First-principles data

r2SCAN+rVV10 predicts that C4Cl6 (C2) has an energy of formation of -0.07 eV per atom.

HSE06 predicts that Bi3Sb (R3m) has a calculated band gap of 0.00 eV.

r2SCAN predicts that BaCdTl (P63/mmc) has an energy of formation of -0.46 eV per atom.

PBE predicts that Lu2NiIr3 (R-3m) has a net moment of 0.00 μB per atom.

r2SCAN predicts that Li2Mg5Ge3 (P3m1) has a shear modulus of 44.7 GPa and a Young's modulus of 104 GPa.

r2SCAN predicts that K2NaAlN2 (Ibam) has a volume of 16.0 Å³ per atom.

r2SCAN predicts that SrCaAg (Cmcm) has a volume of 35.8 Å³ per atom.

r2SCAN predicts that K2PdBi2 (Cmcm) has an energy of formation of -0.47 eV per atom.

r2SCAN+U gives β-FeMoO4 (C2/m) a lesser of the donor's d share of the valence edge and the acceptor's d share of the conduction edge of 49 %.

In the lab, TlI (Cmcm) shows a formation enthalpy of -29.56 kcal/mol (298 K). r2SCAN+rVV10 predicts that TlI (F-43m) has an energy of formation of -0.49 eV per atom.

r2SCAN predicts that LiRhS2 (P-3m1) has an electronic permittivity by r2SCAN of 11.70.

derived from HSE06 under pressure (with r2SCAN+rVV10's cells and pressures) predicts that double perovskite Rb2AgSbCl6 has a size of the slope of the HSE06 band gap with the logarithm of the volume of 2.69 eV.

HSE06+D3 gives K2MnAuF8 (C2/m) a calculated least direct gap of 4.22 eV and a density of 4.26 g/cm³.

r2SCAN gives TlCuF6 (R-3) a net moment of 0.00 μB per atom.

r2SCAN+rVV10 predicts that half-Heusler YPdSb has an energy of formation of -1.24 eV per atom.

G0W0@r2SCAN (with r2SCAN's spin-orbit coupling added) predicts that Rb2NaTlCl6 (Fm-3m) has a calculated least direct gap by G0W0 with spin-orbit coupling of 4.62 eV and a calculated excess of the least direct gap over the band gap by G0W0 with spin-orbit coupling of 0.02 eV.

vdW-DF-cx gives NaRhSnBr6 (R3) a density of 4.79 g/cm³.

r2SCAN predicts that K2PoO3 (P63) has a net moment of 0.00 μB per atom.

HSE06 gives LiMn2AsS (P4mm) a calculated least direct gap of 2.25 eV.

PBE predicts that La3V4O12 (Im-3) has a largest atomic moment of 0.62 μB, a magnetisation of 0.00 T, a size of the spin polarisation at Fermi level of 0.0 % and a lead of parallel spins over the best other order of -24.3 meV per magnetic atom.

r2SCAN+U gives Ba2VSi2O8 (P4bm) (remark: the magnetic order is undecided) a largest atomic moment of 0.72 μB, a magnetisation of 0.00 T and a lead of parallel spins over the best other order of 0.0 meV per magnetic atom.

r2SCAN predicts that Mn2RuPd9 (P-3m1) has an energy of formation of -0.20 eV per atom.

r2SCAN+rVV10 predicts that KAgCoTe2 (Cccm) has a largest atomic moment of 2.19 μB, a magnetisation of 0.00 T and a lead of parallel spins over the best other order of -145 meV per magnetic atom.

In the lab, Li2Ti2O5 (cubic) shows a density of 3.5 g/cm³. PBE gives Li2Ti2O5 (Ccc2) a density of 2.46 g/cm³, an energy above competing phases of 25 meV/atom and a cohesive energy of 6.03 eV/atom.

r2SCAN+D4 gives HfMoO4(TeO3) (P-1) an energy of formation of -2.32 eV per atom.

r2SCAN predicts that K2PbGeO4 (R3m) has a density of 4.80 g/cm³ and a cohesive energy of 4.19 eV/atom.

r2SCAN gives RbSrNb2O6 (P4/mmm) a volume of 13.1 Å³ per atom.

r2SCAN+U gives Ba3Fe4MoO12 (R3) a volume of 16.6 Å³ per atom.

HSE06 gives Ba2YRuO6 (Fm-3m) a net moment of 0.00 μB per atom.

r2SCAN predicts that GdIr4Zn (P-6m2) has a net moment of 1.14 μB per atom.

r2SCAN gives ordered GaSe0.5S0.5 (P63mc) a net moment of 0.00 μB per atom.

Experimentally, FeCl3 (R-3) has a volume of 23.04 Å³/atom (diffraction). r2SCAN+U+rVV10 gives FeCl3 (Im-3) a volume of 22.8 Å³ per atom.